crystal, space group, system, theory, result, lab value
orthorhombic bixbyite manganic oxide, -, -, hybrid DFT (HSE06), max. atomic moment 3.37 μ_B; μ_0M 0.00 T; E(lowest non-FM order) − E(FM) -17 meV per magnetic atom, "ordered moment 3.3 μB (for Mn, 2 K, neutron powder diffraction)"
Heusler Co2FeGa, -, -, DFT (r2SCAN), mean atomic volume 11 Å³ per atom, volume 11.80 Å³/atom (diffraction)
VCu, "Cmmm, #65", -, DFT (r2SCAN), mean atomic volume 12 Å³ per atom, -
CsFe4S8, "C2, #5", -, "a learned potential, on a structure that the potential relaxed and DFT didn't", "volume after relaxation with a machine-learning interatomic potential instead of DFT 28.37 Å³ per atom; formation energy from a machine-learning potential on its own relaxed structure without DFT relaxation -0.275 eV/atom; MLIP energy above competing phases (MLIP-relaxed structure, no DFT relaxation) 446 meV/atom", -
In2BiSb (100), "P2/m, #10", -, r²SCAN+rVV10, workfunction 4.7 eV, -
Ba2BiInO6, "Fm-3m, #225", -, DFT (r2SCAN), formation enthalpy -2.1 eV/atom, -
beta-lutetium disilicate, -, -, DFT (r2SCAN), crystallographic density D_x 6.24 g/cc; ΔE vs. competing phases -20 meV/atom; cohesive energy 6.93 eV/atom, "density 6.23 g/cm³ (thortveitite type, monoclinic)"
Fe4NiPt2, "I4/mmm, #139", -, DFT (r2SCAN), mean atomic volume 13 Å³ per atom, -
Cu4TeSe5, "Pmmn, #59", -, DFT (r2SCAN), crystallographic density D_x 6.15 g/cc; ΔE vs. competing phases 101 meV/atom; cohesive energy 3.11 eV/atom; density of states at the Fermi energy 0.64 per eV per atom, -
LuIrO4, Cmmm, no spin, DFT (r2SCAN), crystallographic density D_x 9.69 g/cc; cohesive energy 5.83 eV/atom; density of states at the Fermi energy 0.577 per eV per atom, -
LaCo2B2, I4/mmm, -, DFT (r2SCAN), B_0 144 GPa, -
Sn2WO7, "P21/c, #14", -, r²SCAN+rVV10, magnetization M 0.0 Bohr magnetons per atom, -
MgSiN2, R-3m, -, DFT (PBEsol), crystallographic density D_x 3.96 g/cc; ΔE vs. competing phases 214 meV/atom, "MgSiN2 (Pna21): density 3.12 g/cm³ (X-ray density, X-ray powder diffraction)"
M-type CaFe12O19, -, -, r²SCAN+U, formation enthalpy -1.8 eV/atom, -
Pd2MnGa, "I4/mmm, #139", -, DFT (r2SCAN), crystallographic density D_x 9.64 g/cc; ΔE vs. competing phases 12 meV/atom; cohesive energy 4.16 eV/atom; density of states at the Fermi energy 0.41 per eV per atom, -
Bi4OTe3IF3, "P3m1, #156", -, r²SCAN with spin-orbit coupling, VB-edge spin splitting Δ_v from r2SCAN 203 meV; r2SCAN k-linear spin-splitting coefficient at the VBM 0.04 eV Å; Rashba-like share of the spin pattern at the top of the valence band (r2SCAN meta-GGA) 0.00 %; CBM spin splitting (r2SCAN) 766 meV; valence-band-edge valley splitting calculated with r²SCAN 0.000 meV, -